r²SCAN run on Sc4GaTeSe2 (P2/m) finished: volume = 22.0 Å³ per atom
r2SCAN+U run on Tl2Cu3RuF12 (C2/m) finished: volume = 15.8 Å³ per atom
r²SCAN run on Ag2MnSbS4 (Pmn21) finished: volume = 23.8 Å³ per atom
r²SCAN run on CrAu8 (I4/mmm) finished: volume = 17.3 Å³ per atom
r2SCAN+rVV10 run on C10H10Br4I2N2O2U (P-1) finished: volume = 15.9 Å³ per atom [measured: volume 16.79 Å³/atom (293 K, diffraction)]
r2SCAN+rVV10 run on Cs3Bi2Cl9 (P-3m1) finished: volume = 33.0 Å³ per atom
r²SCAN run on BaZnO2 (R-3m) finished: volume = 22.2 Å³ per atom [measured: BaZnO2 (P3121): volume 16.84 Å³/atom (diffraction)]
r²SCAN run on Y3Rh7Zn2 (R-3m) finished: volume = 17.0 Å³ per atom
r²SCAN run on Hf2ZrPt (P4/mmm) finished: volume = 20.2 Å³ per atom
r²SCAN run on VCr3Al2 (P4mm) finished: volume = 13.7 Å³ per atom
r²SCAN run on Zr3FeGa3Ge2 (P-62m) finished: volume = 16.9 Å³ per atom
r2SCAN+rVV10 run on RbBeScTe3 (Cmcm) finished: volume = 30.6 Å³ per atom
r²SCAN run on TaFeOsGa (F-43m) finished: volume = 13.9 Å³ per atom
r²SCAN run on K3CePa2O9 (P-3m1) finished: volume = 16.6 Å³ per atom
r2SCAN+rVV10 run on Cs2CdBiH (P21/m) finished: volume = 38.5 Å³ per atom
r²SCAN run on Ta2W4Mo (R-3m) finished: volume = 16.4 Å³ per atom
r²SCAN run on Hf2ZrPt2 (P4/mbm) finished: volume = 19.5 Å³ per atom
r2SCAN+rVV10 run on Na2CeThTe4 (P2/m) finished: volume = 32.7 Å³ per atom
r²SCAN run on CaAg2ZnIn (Imm2) finished: volume = 21.8 Å³ per atom
r²SCAN run on BaMgCoGa2 (P4/mmm) finished: volume = 21.7 Å³ per atom
r²SCAN run on La6RuPd2 (P21/c) finished: volume = 31.3 Å³ per atom
r2SCAN+U run on Ba3CaPu2O9 (P321) finished: volume = 16.4 Å³ per atom
r2SCAN+U run on Li2CrO2 (Immm) finished: volume = 10.1 Å³ per atom
r2SCAN+rVV10 run on Tl3YbCl6 (P21/c) finished: volume = 29.9 Å³ per atom